{"compound": "tetragonal ZnAl2Se4", "space_group": "I-4, no. 82", "method": "HSE06@PBE", "calculated energy gap [eV]": 3.22, "observed": "band gap = 3.52 eV (13 K, optical energy gap)"}
{"compound": "rhombohedral Ga3B2P3Sb2", "space_group": "R3m, no. 160", "system": "ε_biax = +1% in the (0001) plane", "method": "PET-OMAD-S (machine-learned potential)", "E_strain [meV atom⁻¹]": 1.882, "average in-plane stress (tensile positive) [GPa]": 1.563}
{"compound": "rhombohedral AgInSe2", "space_group": "R-3m, no. 166", "method": "LDA", "remark": "without LO-TO splitting", "highest Γ-point phonon frequency [cm^-1]": 171, "observed": "AgInSe2 (I-42d): highest zone-centre phonon = 219 cm⁻¹ (single crystal, polarised far-infrared reflectivity at room temperature)"}
{"compound": "orthorhombic ordered SrS0.25Se0.75", "space_group": "Pmmm, no. 47", "method": "TASK", "remark": "doubtful", "average electron effective mass [m_0]": 0.41}